Computed values

r2SCAN predicts that a CaLaPd<sub>6</sub>B(110) slab (space group F-43m, No. 216) has a work function of 3.85 eV.
r2SCAN predicts that Ho<sub>5</sub>Tm<sub>3</sub>Os<sub>2</sub>Al<sub>2</sub> (space group F-43m, No. 216) has a bulk modulus of 71 GPa.
r2SCAN+rVV10 predicts that CsY<sub>2</sub>Ga<sub>2</sub>Te<sub>2</sub> (space group P-3m1, No. 164) has a formation energy of -1.20 eV per atom.
r2SCAN gives a NaWO<sub>3</sub>(301) slab (space group Im-3, No. 204) a surface energy of 1.23 J/m².
r2SCAN+rVV10 gives Ge(SeO<sub>4</sub>)<sub>2</sub> (space group P-3, No. 147) a volume of 12.5 Å³ per atom.
r2SCAN predicts that Mg<sub>3</sub>InTi<sub>12</sub>N<sub>12</sub>S<sub>6</sub> (space group P-31m, No. 162) has a bulk modulus of 67 GPa.
G₀W₀@r2SCAN gives BiZnHf<sub>2</sub>Ti<sub>3</sub>NbO<sub>16</sub> (space group P-1, No. 2) a calculated band gap by G0W0 of 2.94 eV.
r2SCAN predicts that BaSr<sub>2</sub>La<sub>9</sub>Cu<sub>6</sub>N<sub>12</sub> (space group Amm2, No. 38) has a shear modulus of 52 GPa and a Young's modulus of 134 GPa.
r2SCAN gives Cu<sub>3</sub>Se<sub>2</sub> (space group P-42<sub>1</sub>m, No. 113) a volume of 17.3 Å³ per atom. Experimentally, it has a volume of 17.54 Å³/atom (diffraction).
r2SCAN predicts that Hf<sub>12</sub>Ga<sub>4</sub>Sn<sub>5</sub>B<sub>12</sub> (space group P31m, No. 157) has a calculated band gap of 0.00 eV.
LDA predicts that Fe7Co11 (space group Cmmm) (compare: mixture) has a calculated band gap in LDA of 0.00 eV.
LDA predicts that Zr<sub>3</sub>Si<sub>2</sub> (space group P4/mbm, No. 127) has a formation energy of -0.95 eV per atom. Experiment gives it a formation enthalpy of -385 kJ/mol (298 K).
r2SCAN+rVV10 predicts that Ca2MgCdS4 (space group P4/mmm) has a volume of 20.9 Å³ per atom.
r2SCAN+rVV10 predicts that a Sr<sub>2</sub>YGa<sub>2</sub>S<sub>6</sub>F(201) slab (space group P-42<sub>1</sub>m, No. 113) has a surface energy of 0.54 J/m².
r2SCAN predicts that the (010) surface of MoFe7As16 (space group P2/m) has a surface energy of 1.24 J/m².
r2SCAN+U gives NdCuO3 (space group R-3c) a bulk modulus of 182 GPa.
r2SCAN+U+rVV10 gives CuGeO3 (space group I41/amd) a formation energy of -1.42 eV per atom.
r2SCAN predicts that Ta<sub>3</sub>Ru<sub>8</sub>Sn<sub>5</sub> (space group C2/m, No. 12) (remark: the magnetic order is undecided) has a magnetic moment of 0.00 μB per atom.
HSE06 predicts that ordered Mg<sub>0.8</sub>Zn<sub>0.2</sub>O (space group I4/mmm, No. 139) has a formation energy of -2.52 eV per atom.
r2SCAN+rVV10 predicts that NiPtAl<sub>2</sub> (space group Fm-3m, No. 225) has a magnetic moment of 0.00 μB per atom.
r2SCAN predicts that Zr<sub>3</sub>Ge<sub>2</sub>As (space group I-4m2, No. 119) has a shear modulus of 59 GPa and a Young's modulus of 153 GPa.
r2SCAN predicts that a CoScTe(110) slab (space group F-43m, No. 216) (no spin) has a surface energy of 1.26 J/m².
r2SCAN+rVV10 predicts that a Sr<sub>5</sub>PtBi<sub>3</sub>(10-11) slab (space group P6<sub>3</sub>/mcm, No. 193) has a surface energy of 0.71 J/m².
r2SCAN+rVV10 gives a Ca<sub>3</sub>Sc<sub>8</sub>In<sub>3</sub>S<sub>16</sub>(10-10) slab (space group P6<sub>3</sub>/mmc, No. 194) a work function of 3.73 eV.